First-principles data

1. rubidium potassium telluride (RbK3Te4) (space group P-6m2): r²SCAN E<sub>f</sub> -1.0 eV per atom
2. RuCu<sub>2</sub>Be<sub>3</sub> (space group P4/mmm): r²SCAN E<sub>f</sub> -0.1 eV per atom
3. CsK<sub>2</sub>CoO<sub>4</sub> (space group I-42m): r²SCAN+U E<sub>f</sub> -1.3 eV per atom
4. KTh<sub>2</sub>Se<sub>6</sub> (space group Immm): r²SCAN+rVV10 E<sub>f</sub> -1.7 eV per atom
5. SrS<sub>2</sub> (strontium disulfide) (space group I4/mcm): r²SCAN E<sub>f</sub> -1.6 eV per atom
6. KLiTiO3 (space group Cmcm): HSE E<sub>f</sub> -2.6 eV per atom
7. CsSbF6 (space group R-3m): r²SCAN E<sub>f</sub> -2.8 eV per atom
8. K<sub>2</sub>SrCoH<sub>5</sub> (space group I4mm): r²SCAN E<sub>f</sub> -0.2 eV per atom
9. NiHgIn4 (space group Cmmm): r²SCAN E<sub>f</sub> -0.1 eV per atom
10. HfCo<sub>2</sub>Si<sub>2</sub> (space group I4/mmm): r²SCAN E<sub>f</sub> -0.7 eV per atom
11. CaIn<sub>2</sub>As<sub>2</sub> (space group P6<sub>3</sub>/mmc): r²SCAN+rVV10 E<sub>f</sub> -0.8 eV per atom
12. La<sub>3</sub>Pt<sub>2</sub> (space group R-3): r²SCAN E<sub>f</sub> -1.1 eV per atom
13. UO2Br2 (space group Cmmm): r²SCAN+D4 E<sub>f</sub> -2.3 eV per atom; vs experiment: UO2Br2 (phase not stated): formation enthalpy -1137.4 kJ/mol (298.15 K, solution calorimetry)
14. Pa<sub>7</sub>Fe (space group Cmcm): GGA-PBEsol E<sub>f</sub> -0.1 eV per atom
15. ZrNbB<sub>2</sub> (space group Amm2): r²SCAN E<sub>f</sub> -0.8 eV per atom
16. LaPd<sub>2</sub>Ga<sub>2</sub> (space group I4/mmm): r²SCAN E<sub>f</sub> -0.8 eV per atom
17. Ir<sub>4</sub>InSb<sub>12</sub> (space group Im-3): r²SCAN E<sub>f</sub> -0.3 eV per atom
18. TlCa<sub>2</sub>SbTe<sub>4</sub> (space group Cmmm): rev-vdW-DF2 E<sub>f</sub> -0.9 eV per atom
19. calcite-type AlBO3 (space group R-3c): r²SCAN E<sub>f</sub> -3.0 eV per atom
20. CuSc(CN<sub>2</sub>)<sub>2</sub> (space group R-3m): r²SCAN+D4 E<sub>f</sub> -0.5 eV per atom
21. CaRh<sub>6</sub>BeSi<sub>3</sub> (space group P-6m2): r²SCAN E<sub>f</sub> -0.8 eV per atom
22. InGa<sub>2</sub>Si<sub>3</sub>S<sub>3</sub> (space group C2/m): r²SCAN E<sub>f</sub> -0.5 eV per atom
23. Li<sub>4</sub>AgH<sub>3</sub> (space group R-3m): optB86b-vdW E<sub>f</sub> -0.4 eV per atom
24. TcSi (space group P-6m2): GGA-PBEsol E<sub>f</sub> -0.5 eV per atom
25. Sr<sub>2</sub>ReO<sub>3</sub>N (space group Immm): r²SCAN E<sub>f</sub> -2.2 eV per atom
26. β-GeS2 (space group P21/c): r²SCAN+rVV10 E<sub>f</sub> -0.4 eV per atom; vs experiment: formation enthalpy -125 kJ/mol, or -0.431 eV per atom (at 298 K, by fluorine bomb calorimetry)
27. BaInGa<sub>3</sub> (space group I-4m2): r²SCAN E<sub>f</sub> -0.5 eV per atom
28. Li2PtH (space group R-3m): r²SCAN E<sub>f</sub> -0.5 eV per atom
29. Hf<sub>2</sub>SnB<sub>2</sub> (space group R-3m): r²SCAN E<sub>f</sub> -0.7 eV per atom
30. A15 Cr<sub>3</sub>Pt, treated as non-magnetic: r²SCAN E<sub>f</sub> 0.2 eV per atom
31. SrBr<sub>2</sub>·H<sub>2</sub>O (space group Pnma): r²SCAN+rVV10 E<sub>f</sub> -1.8 eV per atom; vs experiment: formation enthalpy -246.2 kcal/mol for SrBr2(H2O)1, or -1.779 eV/atom (single crystal, 298 K)
32. Ca7Hg5O6Br12 (space group Pm): r²SCAN E<sub>f</sub> -1.8 eV per atom